Calculated properties

When the (100) surface plane of orthorhombic CsLi₂Sb (space group Pmmn, no. 59) (9.5-Å-thick slab) is calculated with r2SCAN+SOC, the electron affinity is 1.94 eV.
We ran PBEsol on the (10-10) surface of Tl2ZrF6 (space group P-3m1) (15.8 Å film) and found that its electron affinity is 2.20 eV.
When the (100) surface plane of orthorhombic F₅K₂Ti (space group Immm, no. 71) (6.0-Å-thick slab) is calculated with PBEsol, the electron affinity is 1.54 eV.
When a sheet of CaTlI3 is calculated with HSE06, the electron affinity is 2.39 eV.
When the (11-20) surface plane of rhombohedral Cl₂FrK (space group R-3m, no. 166) (4.7-Å-thick slab) is calculated with r2SCAN, the electron affinity is 0.95 eV.
We ran PBEsol+D3(BJ) on the (110) surface plane of monoclinic CuH₂K (space group C2/m, no. 12) (4.2-Å-thick slab) and found that its electron affinity is 1.90 eV.
We ran HSE06 on a film, in (110) orientation, of F₂Mg (thickness ≈ 10 Å, Br substituted for the outermost F) and found that its electron affinity is 3.27 eV.
We ran MS2 on the (100) surface plane of tetragonal Cs₂I₄Mg (space group I4/mmm, no. 139) (14.5-Å-thick slab) and found that its electron affinity is 2.48 eV.
We ran r2SCAN on a free-standing 2D crystal of rhombohedral Cl₃Cr (1L) and found that its electron affinity is 4.89 eV.
We ran HSE06 on a film, in (100) orientation, of CsS₃V (≈10-Å-thick layer, indices in the ordered crystal's lattice basis) (remark: doubtful: this k-mesh is coarse for a metal) and found that its electron affinity is 4.39 eV.
When a free-standing 2D crystal of rhombohedral As₂STe₂ (space group R-3m, no. 166) (1L) is calculated with r2SCAN+D3(BJ), the electron affinity is 3.88 eV.
We ran mBEEF on the (11-20) surface of GeSi5C2 (space group P3m1) (8.4 Å film) and found that its electron affinity is 4.76 eV.
When the (100) surface plane of orthorhombic AuFrSe (space group Cmcm, no. 63) (7.3-Å-thick slab) is calculated with r2SCAN+D4, the electron affinity is 2.04 eV.
We ran PBEsol on the (001) surface of ZrTiO4 (space group P21) (15.3 Å film) and found that its electron affinity is 1.47 eV.
When the (001) surface of Li2O (space group P42/mnm) (10.7 Å film) is calculated with r2SCAN+D4, the electron affinity is 1.44 eV.
When the (110) surface of KAlTi2O6 (space group C2/c) (13.5 Å film) is calculated with HSE06, the electron affinity is 1.35 eV.
When the (001) surface plane of monoclinic Na₂O₃Ti (space group C2/c, no. 15) (10.0-Å-thick slab) is calculated with LDA, the electron affinity is 2.03 eV.
When the (11-20) surface plane of trigonal CrF₆Mg (space group P312, no. 149) (9.6-Å-thick slab) is calculated with HSE06 (remark: doubtful: this k-mesh is coarse for a metal), the electron affinity is 9.10 eV.
We ran HSE12s+SOC on the (11-20) surface plane of rhombohedral O₃PbSn (space group R-3, no. 148) (5.5-Å-thick slab) and found that its electron affinity is 3.19 eV.
When the (110) surface of HfS (space group I41md) (11.9 Å film) is calculated with r2SCAN+SOC, the electron affinity is 2.83 eV.
We ran HSE06 on the (11-20) surface plane of rhombohedral ordered Mg₀.₂Hg₀.₄Zn₀.₄Te (space group R3m, no. 160) (4.5-Å-thick slab) and found that its electron affinity is 3.18 eV.
We ran SOGGA on a neutral In-on-Ga antisite (site 1 of 5) in a sheet of InGa5TeSe5 (36-atom cell) (remark: doubtful) and found that its electron affinity is 4.00 eV.
We ran r2SCAN on the (100) surface plane of orthorhombic ordered Ga₀.₈Al₀.₂P₀.₂Sb₀.₈ (space group Imm2, no. 44) (6.4-Å-thick slab) and found that its electron affinity is 4.74 eV.
We ran HSE06@PBE on a film, in (110) orientation, of O₂Zr (roughly 7 angstroms thick) and found that its electron affinity is 1.90 eV.
When a free-standing 2D crystal of I₄InLiO₁₂ is calculated with HISS, the electron affinity is 3.05 eV.
When the (100) surface plane of tetragonal NaORb (space group P4/nmm, no. 129) (6.1-Å-thick slab) is calculated with PBEsol, the electron affinity is 1.54 eV.
When a free-standing 2D crystal of orthorhombic GeO (space group Pca2₁, no. 29) (2-layer slab) is calculated with r2SCAN+rVV10, the electron affinity is 2.93 eV.
We ran r2SCAN+D4 on the (010) surface plane of monoclinic ordered Mg₀.₂₅Zn₀.₇₅S₀.₂₅Se₀.₇₅ (space group Cm, no. 8) (4.0-Å-thick slab) and found that its electron affinity is 2.99 eV.
When the (10-11) surface plane of rhombohedral O₃SrTi (space group R-3, no. 148) (13.3-Å-thick slab) is calculated with r2SCAN+D3(BJ), the electron affinity is 0.82 eV. Measurements on O3SrTi (perovskite, Pm-3m) find an electron affinity of 4.1 eV (single crystal).
When the (001) surface plane of monoclinic CsGaSe₂ (space group C2/c, no. 15) (11.3-Å-thick slab) is calculated with HISS, the electron affinity is 2.32 eV.
When the (100) surface plane of tetragonal ordered Mg₀.₂Zn₀.₈Se (space group I-4, no. 82) (9.0-Å-thick slab) is calculated with PBEsol, the electron affinity is 4.36 eV.
When a sheet of Mo2S3Te (space group C2/m) (2 layers) is calculated with HSE06+D3, the electron affinity is 4.59 eV.